First-principles data

1. trigonal Cd2SeTe (P3m1), neutral Va_Se, 36-atom supercell: DFT (r2SCAN) calculated widest band gap in the vicinity of the Fermi level 1.131 eV, calculated gap between the highest occupied and lowest unoccupied levels 1.131 eV
2. rhombohedral aluminium oxide (R-3), neutral Va_O, 40-atom supercell: DFT (r2SCAN) calculated widest band gap in the vicinity of the Fermi level 4.482 eV, calculated gap between the highest occupied and lowest unoccupied levels 4.482 eV; vs measured: undoped Al2O3 (phase not stated): band gap = 8.7 eV (approximate value)
3. rhombohedral boron subphosphide (R-3m): HSE06@PBE calculated widest band gap in the vicinity of the Fermi level 3.193 eV, calculated gap between the highest occupied and lowest unoccupied levels 3.193 eV; vs measured: band gap = 3.3 eV (300 K, indirect)
4. orthorhombic Ge3Si5 (Pmm2), neutral Si_Ge (site 2 of 3), 32-atom supercell: HSE06@PBE calculated widest band gap in the vicinity of the Fermi level 0.960 eV, calculated gap between the highest occupied and lowest unoccupied levels 0.960 eV
5. trigonal Cd2HgZnS4 (P3m1), Al_Hg, 1/4 substitution: DFT (PBEsol) calculated widest band gap in the vicinity of the Fermi level 0.843 eV, calculated gap between the highest occupied and lowest unoccupied levels 0.000 eV
6. rhombohedral Sc2InGaO6 (R3): hybrid DFT (HSE06) calculated widest band gap in the vicinity of the Fermi level 4.883 eV, calculated gap between the highest occupied and lowest unoccupied levels 4.883 eV
7. SnGeSb4Te8, Pb substituting for Sb (site 3 of 4) in a sheet, 12.5% Pb: DFT-LDA calculated widest band gap in the vicinity of the Fermi level 0.229 eV, calculated gap between the highest occupied and lowest unoccupied levels 0.000 eV
8. trigonal WMoSSe3 (P3m1), As_Se (site 3 of 3), 1-in-12 doping, with -2% equibiaxial strain parallel to (0001): PBE+D3(BJ) calculated widest band gap in the vicinity of the Fermi level 0.595 eV, calculated gap between the highest occupied and lowest unoccupied levels 0.000 eV
9. triclinic GaGe8Si3 (P1), large pair separation: LAK calculated widest band gap in the vicinity of the Fermi level 0.507 eV, calculated gap between the highest occupied and lowest unoccupied levels 0.000 eV
10. monoclinic Ge2STe (Cm), neutral Te_S (site 1 of 2), 32-atom supercell: HSE06@PBE calculated widest band gap in the vicinity of the Fermi level 0.565 eV, calculated gap between the highest occupied and lowest unoccupied levels 0.565 eV
11. willemite-II Si3N4 (I-43d), C substituting for N, 12.5% C: PBE0 calculated widest band gap in the vicinity of the Fermi level 2.731 eV, calculated gap between the highest occupied and lowest unoccupied levels 0.000 eV; vs measured: undoped Si3N4 (amorphous): band gap = 5.0 eV (stoichiometric)
12. monoclinic HfTi2GeO8 (P2/m), neutral Va_O (next to 1 Hf and 2 Ti), 24-atom supercell: RPBE calculated widest band gap in the vicinity of the Fermi level 1.763 eV, calculated gap between the highest occupied and lowest unoccupied levels 0.255 eV
13. zinc-blende gallium mononitride (F-43m): HSE06@PBE calculated widest band gap in the vicinity of the Fermi level 3.040 eV, calculated gap between the highest occupied and lowest unoccupied levels 3.040 eV; vs measured: band gap = 3.3 eV (cubic)
14. trigonal K2PtC2 (P-3m1), P_C, 1/12 substitution: DFT (PBEsol) calculated widest band gap in the vicinity of the Fermi level 0.614 eV, calculated gap between the highest occupied and lowest unoccupied levels 0.000 eV
15. Zn2InAl3O8 (Cm), Au substituting for Zn (site 2 of 2), 1 in 4: hybrid DFT (HSE06) (remark: doubtful) calculated widest band gap in the vicinity of the Fermi level 1.509 eV
16. rhombohedral GaAlO3 (R32), neutral Va_O (site 2 of 2), 40-atom supercell: PBE+D3(BJ) calculated widest band gap in the vicinity of the Fermi level 2.608 eV, calculated gap between the highest occupied and lowest unoccupied levels 2.608 eV; vs measured: GaAlO3 (alloy, R-3c): band gap = 6.45 eV (film, XPS energy-loss onset)
17. Ge5SiN8 (Pm): r2SCANh calculated widest band gap in the vicinity of the Fermi level 3.914 eV, calculated gap between the highest occupied and lowest unoccupied levels 3.914 eV
18. monoclinic MgZn5S3Te3 (Pm), neutral Zn_Te (site 1 of 3), 24-atom supercell: PBE+D3(BJ) calculated widest band gap in the vicinity of the Fermi level 0.314 eV, calculated gap between the highest occupied and lowest unoccupied levels 0.048 eV
19. stishovite (silicon(IV) oxide) (P42/mnm), neutral Va_Si, 48-atom supercell: hybrid DFT (HSE06) calculated widest band gap in the vicinity of the Fermi level 6.008 eV, calculated gap between the highest occupied and lowest unoccupied levels 0.000 eV; vs measured: undoped SiO2 (P42/mnm): optical gap = 8.75 eV (single crystal, 290 K, optical absorption threshold)
20. trigonal MgCdSe2 (P3m1), P_Se (next to 1 Cd and 3 Mg), 25% P substitution: PBE0 calculated widest band gap in the vicinity of the Fermi level 1.211 eV, calculated gap between the highest occupied and lowest unoccupied levels 0.000 eV
21. trigonal In4GaSc3N8 (P3m1), neutral In_Sc (site 2 of 3), 48-atom supercell: HSEsol calculated widest band gap in the vicinity of the Fermi level 1.749 eV, calculated gap between the highest occupied and lowest unoccupied levels 1.749 eV
22. LiNbO3-type ZnGeO3 (R3c), neutral Zn vacancy, 40-atom cell: DFT (PBEsol) (remark: doubtful: the moment doesn't fit the electron count, so bands are partly filled on this k-mesh) calculated widest band gap in the vicinity of the Fermi level 1.669 eV, calculated gap between the highest occupied and lowest unoccupied levels 0.000 eV
23. trigonal WMoSe3Te (P3m1), neutral Va_Te, 24-atom supercell: rev-vdW-DF2 calculated widest band gap in the vicinity of the Fermi level 0.514 eV, calculated gap between the highest occupied and lowest unoccupied levels 0.514 eV
24. tetragonal InSi2TaO8 (I-4m2): HSE06@PBE calculated widest band gap in the vicinity of the Fermi level 5.548 eV, calculated gap between the highest occupied and lowest unoccupied levels 5.548 eV
25. H2NiO2 (P-3m1), neutral O vacancy, 45-atom cell: hybrid DFT (HSE06) calculated widest band gap in the vicinity of the Fermi level 4.166 eV, calculated gap between the highest occupied and lowest unoccupied levels 4.166 eV, total spin magnetic moment of the cell 18 Bohr magnetons, highest spin magnetic moment among all atomic sites 1.737 Bohr magnetons; vs measured: H2NiO2 (P-3m1): optical gap = 3.7 eV (approximate, p-type, discharged electrode material, optical absorption)
26. monoclinic SnSi2Ge3 (Cm), neutral Si_Ge (next to 1 Ge, 1 Si and 2 Sn), 36-atom supercell: HSE03 calculated widest band gap in the vicinity of the Fermi level 0.813 eV, calculated gap between the highest occupied and lowest unoccupied levels 0.813 eV
27. rhombohedral ScAl3O6 (R3), Ge_Sc, 1/4 substitution: DFT (r2SCAN) calculated widest band gap in the vicinity of the Fermi level 3.185 eV, calculated gap between the highest occupied and lowest unoccupied levels 0.623 eV
28. monoclinic SnGe2Si3N8 (Pm), neutral Si_Ge (site 1 of 2), 42-atom supercell: PBE0 calculated widest band gap in the vicinity of the Fermi level 4.549 eV, calculated gap between the highest occupied and lowest unoccupied levels 4.549 eV
29. tetragonal Hf2SnSiO8 (I-4m2): DFT (PBE) calculated widest band gap in the vicinity of the Fermi level 3.556 eV, calculated gap between the highest occupied and lowest unoccupied levels 3.556 eV
30. rhombohedral PbMgSeTe (R3m), Au_Mg, 14.3% Au substitution: DFT (PBEsol) calculated widest band gap in the vicinity of the Fermi level 0.302 eV, calculated gap between the highest occupied and lowest unoccupied levels 0.000 eV
31. tetragonal thallium tetrafluoroaluminate (I4/mcm), Ge_Al, 1/4 substitution: HSE06@PBE calculated widest band gap in the vicinity of the Fermi level 2.793 eV, calculated gap between the highest occupied and lowest unoccupied levels 1.376 eV, total spin magnetic moment of the cell 1 Bohr magnetons, highest spin magnetic moment among all atomic sites 0.303 Bohr magnetons
32. HfZr3O8 (P-4m2), neutral Hf-on-Zr antisite (site 1 of 2), 48-atom cell: DFT (PBE) calculated widest band gap in the vicinity of the Fermi level 4.155 eV, calculated gap between the highest occupied and lowest unoccupied levels 4.155 eV